Computed values

Within PBE0@PBE, a (11-20)-oriented lanthanum yttrium oxide surface (P3m1) (3.8-Å-thick slab) is found to have a calculated band gap of 5.02 eV. Within PET-OMat-S (machine-learned potential), Lu2Fe3NiB4C2 (C222) is found to have a shear modulus (Hill average) of 72.82 GPa, a Young's modulus (Hill average) of 192.5 GPa, a highest zone-centre vibration of the computed cell of 1279 cm⁻¹, an energy of mixing from LuNi2B2C and LuFe2B2C in the I4/mmm structure of 13.49 meV/atom, a Poisson's ratio (Hill average) of 0.322 and a longitudinal speed of sound in a polycrystal of 5.768 km/s. Aluminum-site gallium (Ga_{Al}) in aluminum nitride (on 1 of 24 sublattice sites) was studied in r2SCAN, where its substitution energy equals 2.06 eV. Within r²SCANh, In2AlGaO6 (R3) is found to have a calculated band gap of 3.69 eV. Within HSE06@PBE, a 2D sheet of bismuth telluride (R-3m) (2 ML) is found to have a calculated band gap of 0.84 eV. When Bi2Te3 (R-3m) is measured, the band gap is 0.5 eV (film, 1 layer, In situ ARPES). Within r2SCAN, CdZn3O4 (P3m1) is found to have a lattice constant a of 3.299 Å and a lattice constant c of 21.75 Å. Within PBEsol, a (110)-oriented RuRhGa2 surface (Fm-3m) (4.2-Å-thick slab) is found to have a surface energy of 2.06 J/m². Within PBEsol, a thin film exposing the (100) face of Ba2SnPbO6 (film thickness ~9 Å) is found to have a calculated band gap of 0.50 eV.